DFT results

Formula  Space group  experiment  Method  Remark  Computed E_gap [eV]
NaYP4O12  P21/c  -  HSE06  -  7.7
CsAg3Ca4F12  Im-3  -  HSE06  -  4.5
Hg3PaSe2F6  C2/m  -  HSE06  -  0.8
orthorhombic Y₃GaS₆  Cmc2₁  band gap 2.88 eV (powder, optical absorption edge)  HSE06  -  3.1
monoclinic CH₄LaNaO₇P₂  P2₁/c  -  HSE06  -  7.0
cubic Co₂₁B₆Sb₂  Fm3̄m  -  r2SCAN  -  0.0
MgCdSi2As4  I-4  -  HSE06  -  1.9
tetragonal LaMnRuGe₂  I4̄m2  -  HSE06  -  0.0
tetragonal SrCu₆Sn₂  P4/mmm  -  HSE06  -  0.0
Ac2ReO5  I4/m  -  HSE06  -  2.2
tetragonal YIr₄Si₂  P4₂/mnm  -  r2SCAN  -  0.0
orthorhombic CaInBi  Cmcm  -  HSE06  -  0.0
rhombohedral BaAg₂Zn  R3m  -  r2SCAN  -  0.0
MnP2O6  C2/c  -  HSE06  -  5.7
monoclinic RbAu(IO₃)₄  C2  band gap 2.5 eV  HSE06  -  3.7
orthorhombic Sr₅Ti₄MoO₁₅  Cmmm  -  HSE06  -  0.0
hexagonal NdNiIn  P6̄2m  -  r2SCAN  4f levels left out  0.0
BaPr2NiO5  Immm  -  HSE06  4f levels left out  3.5
TlRa2LaCu2O7  Pmm2  -  r²SCAN+U  -  0.8
tetragonal TiNb₂Sb  P4₂/mmc  -  r2SCAN  -  0.0
Na2InMoF8  Cmmm  -  HSE06  -  3.1
orthorhombic TeS₂  Pbcn  -  r²SCAN+rVV10  -  1.5
monoclinic Rb₂Li₂ZrS₄  C2/m  -  r2SCAN  -  1.7
Sc2ON  R-3m  -  r2SCAN  -  0.0
Cu2Sn3  R-3c  -  r2SCAN  -  0.0
Y3TeO7  Cmcm  -  HSE06  -  0.0
rhombohedral AlCr₂VS₆  R3  -  HSE06  -  1.5
Tl2ReCl2F4  C2/m  -  HSE06  -  3.3
TlIn2GaF6  R-3  -  HSE06  -  3.4
triclinic Ni₂P₂Se₃S₃  P1  -  HSE06  -  2.7
monoclinic BaIn₂ZrF₈  P2/m  -  HSE06  -  3.1
monoclinic Ba₂ScAlO₅  Cm  -  HSE06  -  3.3